H3GaNF3 (No. 5), substitutional As on the N site, on 1 of 6 sublattice sites by HSE06 → computed largest energy gap near the Fermi level 5.815 eV, computed electronic gap between occupied and empty levels 5.815 eV
LiSc2RuO6 (No. 14), neutral Li-on-Ru antisite defect, 40-atom supercell by M06-SX (remark: not the ground state) → computed largest energy gap near the Fermi level 0.686 eV, computed electronic gap between occupied and empty levels 0.686 eV, total magnetization of the cell 5 μ_B, max. atomic spin moment ms 1.512 μ_B
MgSiO3 post-perovskite (Cmcm) by r²SCAN → computed largest energy gap near the Fermi level 6.024 eV, computed electronic gap between occupied and empty levels 6.024 eV [lab value: MgSiO3 (enstatite, Pbca): band gap = 8.8 eV (300 K, normal-incidence specular reflectance)]
Sr2SnO4 (P42/ncm), Bi substituting for Sn, 1 in 4 by HISS → computed largest energy gap near the Fermi level 2.389 eV, computed electronic gap between occupied and empty levels 0.000 eV [lab value: undoped Sr2SnO4 (Cmce): optical gap = 4.6 eV (roughly, at an unstated temperature, by optical absorption)]
tetragonal spinel GeCu2O4, substitutional P on the Cu site, on 1 of 8 sublattice sites by HSE12s → computed largest energy gap near the Fermi level 0.282 eV, computed electronic gap between occupied and empty levels 0.282 eV, total magnetization of the cell 0.000 μ_B, max. atomic spin moment ms 0.837 μ_B
Ca3V2O8 (No. 12), substitutional Pt on the vanadium site, on 1 of 8 sublattice sites by HSE06 → computed largest energy gap near the Fermi level 2.114 eV, computed electronic gap between occupied and empty levels 2.114 eV, total magnetization of the cell 3 μ_B, max. atomic spin moment ms 1.037 μ_B [lab value: undoped Ca3V2O8 (R3c): optical gap = 3.55 eV (powder, UV-vis diffuse reflectance onset)]
Sc4N2Se3 (C2/m), Ge substituting for N, 1 in 6 by HSE06 (remark: doubtful) → computed largest energy gap near the Fermi level 0.665 eV
Ca7CuPt2O12 (No. 5), substitutional H on the O site (site 3 of 6), on 1 of 24 sublattice sites by HSE06 (remark: doubtful) → computed largest energy gap near the Fermi level 2.224 eV